Calculated properties

[GGA-PBEsol] Cu2TlSe2 (space group I4/mmm, no. 139): average DOS within approximately ±0.2 eV of the Fermi level = 0.449 states/eV per atom
[GGA-PBEsol] CoAl2(001) (space group I4/mmm, no. 139), 16.6 Å film: calculated VBM–CBM gap = 0.00 eV
[GGA-PBEsol] molybdenum monoarsenide (space group P63/mmc, no. 194): cell parameter a = 3.312 Å, unit-cell edge length c = 13.34 Å
[GGA-PBEsol] α-potassium bifluoride (space group I4/mcm, no. 140): atomic volume = 13.3 Å3/atom [measured: volume 13.68 Å³/atom (diffraction)]
[SevenNet-0 (machine-learned potential)] zinc-blende tin carbide(110) (space group F-43m, no. 216), 3.6 Å film, hydrogen-capped: surface energy referenced to the bulk and molecular H2 = -0.067 J/m^2
[LDA] Pd2SiGe (space group Pmc21), (010) surface, 18.5 Å film (remark: doubtful: it includes the strain energy of another functional's geometry): surface energy per unit area = 1.98 J/m^2
[HSE06@PBE] silica, (0001)-oriented film, about 13 Å thick, with S for the outermost O: IP = 7.98 eV
[WC] Rb2KNaS6 (space group Cm, no. 8) (remark: doubtful: it includes the strain energy of another functional's geometry): formation energy per atom = -0.79 eV atom⁻¹
[GGA-PBE] InGaS2, neutral S monovacancy (V_S) (next to 3 Ga) in a sheet, 36-atom cell (remark: doubtful): electron affinity (EA) = 4.91 eV
[r2SCAN+D3(BJ)] hcp silver(0001), 9.5 Å film: calculated VBM–CBM gap = 0.00 eV [measured: bulk Ag (phase not stated): band gap 0 eV (a metal, no gap)]
[GGA-PBEsol] HfIrSi2(100) (space group Pmn21, no. 31), 8.1 Å film: work function φ = 4.56 eV
[LDA] MnFeAs (space group P-62m): net magnetic moment μ = 1.43 Bohr magnetons per atom